1. AlInN2 (P3m1): DFT (PBE) (remark: without LO-TO splitting) highest zone-center phonon 689 cm⁻¹
2. GeO4Si (Cmmm), -1% biaxial strain in the (001) plane: DFT (PBEsol) (remark: without LO-TO splitting) highest zone-center phonon 892 cm⁻¹
3. Pb2Sc2Te5 (Cm): SevenNet-l3i5 (machine-learned potential) (remark: without LO-TO splitting) highest zone-center phonon 193 cm⁻¹
4. AlGaP2 (R3m): DFT (PBEsol) (remark: without LO-TO splitting) highest zone-center phonon 437 cm⁻¹
5. CoFeRuSi (F-43m): MACE-MPA-0 (machine-learned potential) (remark: without LO-TO splitting) highest zone-center phonon 297 cm⁻¹
6. Ag2La (P6/mmm), on the lattice of LaCu2: DFT (r2SCAN) (remark: without LO-TO splitting) highest zone-center phonon 271 cm⁻¹
7. akimotoite (MgO3Si) (R-3), -1% uniaxial strain along [0001]: r2SCAN+rVV10 (remark: without LO-TO splitting) highest zone-center phonon 810 cm⁻¹; vs lab value: unstrained MgO3Si (R-3): highest zone-centre phonon 802 cm⁻¹ (powder, 293 K, Raman spectroscopy)
8. PdTe2 (P-3m1): DFT (PBEsol) (remark: without LO-TO splitting) highest zone-center phonon 185 cm⁻¹
9. FeNiB (Ima2): PET-OMat-S (machine-learned potential) (remark: without LO-TO splitting) highest zone-center phonon 502 cm⁻¹
10. MnSe (P63/mmc), at 4 GPa: DFT (PBEsol) (remark: not the ground state; without LO-TO splitting) highest zone-center phonon 223 cm⁻¹
11. PbSn (R-3m), +3% biaxial strain in the (10-10) plane: DFT (r2SCAN) (remark: without LO-TO splitting) highest zone-center phonon 52 cm⁻¹
12. fluorite-type AuGa2: SevenNet-0 (machine-learned potential) (remark: without LO-TO splitting) highest zone-center phonon 114 cm⁻¹
13. NaPb3 (Pm-3m): vdW-DF-cx (remark: without LO-TO splitting) highest zone-center phonon 142 cm⁻¹
14. AsMnPt (P42/mmc): MACE-MPA-0 (machine-learned potential) (remark: without LO-TO splitting) highest zone-center phonon 230 cm⁻¹
15. FeNi2Rh (Fm-3m): MACE-MPA-0 (machine-learned potential) (remark: without LO-TO splitting) highest zone-center phonon 196 cm⁻¹
16. NaNbS3 (R3c): MACE-MPA-0+D3(BJ) (machine-learned potential) (remark: without LO-TO splitting) highest zone-center phonon 445 cm⁻¹